the intermetallic Sr₂RhGa(112̄0) surface [R3m, no. 160] (10.7 Å thick) was studied in vdW-DF-cx (remark: doubtful: it includes the strain energy of another functional's geometry), where its surface energy σ equals 0.90 J m-2.
Within r²SCAN, In5Al2As4Sb3 [Cm] is found to have a lattice parameter a of 7.572 Å, a lattice parameter b of 4.372 Å and a cell parameter along the c axis of 25.20 Å.
the intermetallic NbIr(001) surface [P2₁/m, no. 11] (19.5 Å thick) was studied in HSE06, where its WF equals 4.04 eV.
The (001) surface plane of tantalum titanium oxide (TaTi₂O₆) [P4₂/mnm, no. 136] (13.4 Å thick) was studied in HSEsol, where its largest local spin magnetic moment μ_spin equals 0.557 Bohr magnetons.
Within GGA-PBEsol, the intermetallic Fe₇Ni₂(0001) surface [P3̄m1, no. 164] (7.3 Å thick) is found to have a mean density of states in a window of roughly ±0.2 eV centred on EF of 1.336 states/eV per atom, a near-EF spin polarization of -51.99 % and a largest local spin magnetic moment μ_spin of 2.790 Bohr magnetons.
Within GGA-PBEsol, ruthenium zinc oxide (Ru₂ZnO₆) [P4₂/mnm, no. 136] is found to have a K0 of 221 GPa.
A neutral C interstitial in ScHfZr2N4 [P2/m] (32-atom cell, from the pure elements) was studied in HSE06 (remark: doubtful: it includes the strain energy of another functional's geometry), where its formation enthalpy equals 4.40 eV.
Heusler TaCo₂Al was studied in OFR2, where its mean density of states in a window of roughly ±0.4 eV centred on EF equals 0.260 states/eV per atom, its near-EF spin polarization equals 79.91 % and its largest local spin magnetic moment μ_spin equals 1.056 Bohr magnetons. When TaCo2Al (Fm-3m) is measured, the ordered moment is 0.75 μB (for Co).
Within rev-vdW-DF2, niobium selenide (NbSe₃) [P2₁/m, no. 11] is found to have a computed band gap of 0.00 eV.
A zirconium-for-scandium substitution (11-fold site) in intermetallic Sc₄Pt₂Zn [R3̄m, no. 166] (1 in every 16 substituted) was studied in r²SCAN+SOC, where its ΔE_sub equals 0.61 eV.
HfPd8Al2 [Immm] was studied in r²SCAN, where its E_f equals -0.74 eV atom⁻¹.
Within HSE06, Nb₄AlC₂P [P6̄m2, no. 187] (remark: doubtful: it includes the strain energy of another functional's geometry) is found to have an E_f of -0.81 eV atom⁻¹.
The neutral oxygen vacancy (next to 2 Pt and 1 Sn) in a sheet of tin platinum oxide (SnPtO₄) (36 atoms/cell) was studied in GGA-PBEsol (remark: doubtful), where its valence band maximum below the vacuum level equals 7.13 eV.
The (110) surface of InAlBP3 [Pmn21] (10.5 Å film) was studied in r²SCAN, where its surface energy σ equals 1.04 J m-2.
A two-dimensional crystal of calcium indium sulfide (Ca₂In₂S₅) [P3̄m1, no. 164] (2 ML) was studied in rVV10, where its cleaving energy equals 0.33 J m-2.
The neutral nitrogen self-interstitial in tantalum vanadium nitride (TaVN) [P3m1, no. 156] (27 atoms per supercell, pure elements as reference) was studied in GGA-PBEsol, where its formation enthalpy equals -1.01 eV.
The neutral oxygen self-interstitial in Sr₂FeAs₂O₆ [C2/m, no. 12] (33 atoms/cell) was studied in r²SCAN, where its total spin moment ms of the cell equals 12 Bohr magnetons and its largest local spin magnetic moment μ_spin equals 3.503 Bohr magnetons.
Within DD-RSH-CAM, the neutral zinc self-interstitial in barium zinc oxide (Ba₃ZnO₄) [R3̄c, no. 167] (32 atoms/cell) is found to have a computed maximum bandgap in the neighbourhood of the Fermi energy of 3.521 eV and a computed gap between the highest occupied and lowest unoccupied levels of 3.521 eV.
A neutral Pt-on-Sc antisite in Sc3PtGa5 [P-62m] (27-atom cell, from the pure elements) was studied in GGA-PBEsol, where its formation enthalpy equals 2.03 eV.
Within r²SCAN, Si substituting for Ga in In2GaAs2Sb [P-3m1] (1 in 4) is found to have a lattice parameter a of 3.948 Å, a cell parameter along the c axis of 10.29 Å, an average of the 6 shortest interatomic distances from the doping site of 2.640 Å and an atomic volume change ΔΩ/Ω0 of -0.660 %.
rubidium lithium indium chloride (RbLi₂InCl₆) [R3̄, no. 148] was studied in vdW-DF-C09 (remark: doubtful: it includes the strain energy of another functional's geometry), where its E_f equals -1.83 eV atom⁻¹.
Within PET-OMAD-S (machine-learned potential), neutral tantalum on the titanium site in intermetallic TiTaMo₄ [Cmmm, no. 65] (36 atoms per supercell, pure elements as reference) is found to have a formation enthalpy of 0.10 eV.
Within HSE12, AlB₃N₄ [R3m, no. 160] is found to have a computed band gap of 4.66 eV.
Within HSE06, the intermetallic CoPtCu(110) surface [I4mm, no. 107] (11.3 Å thick) is found to have a net spin moment of 0.80 Bohr magnetons per atom.
Within rMGGAC, a (010) film of TlF (about 9 Å thick) is found to have a valence band maximum below the vacuum level of 5.41 eV.
Within LDA, nickel germanide (Ni₃Ge₂) [R3̄m, no. 166] (remark: doubtful: it includes the strain energy of another functional's geometry) is found to have an E_f of -0.30 eV atom⁻¹.
Within r²SCAN, Y substituting for La in LaIr2Al3 [P6/mmm] (1 in 6) is found to have a lattice parameter a of 5.500 Å, a cell parameter along the c axis of 4.098 Å, an average of the 18 shortest interatomic distances from the doping site of 3.316 Å and an atomic volume change ΔΩ/Ω0 of -0.938 %.
Neutral aluminum on the copper site (site 1 of 2) in intermetallic CaCu₆Al₆ [C2/m, no. 12] (26 atoms per supercell, pure elements as reference) was studied in GGA-PBEsol, where its formation enthalpy equals 0.05 eV.
Within r²SCAN+SOC, Zr₄AlC₂Sb [P6̄m2, no. 187] (remark: doubtful: it includes the strain energy of another functional's geometry) is found to have an E_f of -0.85 eV atom⁻¹.
Within rMS-RPBEl, the ordered Mg₀.₂₅Hg₀.₂₅Zn₀.₅S(112̄0) surface [R3m, no. 160] (9.8 Å thick) is found to have a CBM depth below vacuum of 3.60 eV.
ordered In₀.₈Ga₀.₂P₀.₂As₀.₈ [Cm, no. 8] was studied in MACE-MPA-0 (machine-learned potential), where its K0 equals 57 GPa.
Within HISS, the (100) surface of KH2NiPO5 [Pmn21] (5.5 Å film) is found to have a largest local spin magnetic moment μ_spin of 1.733 Bohr magnetons.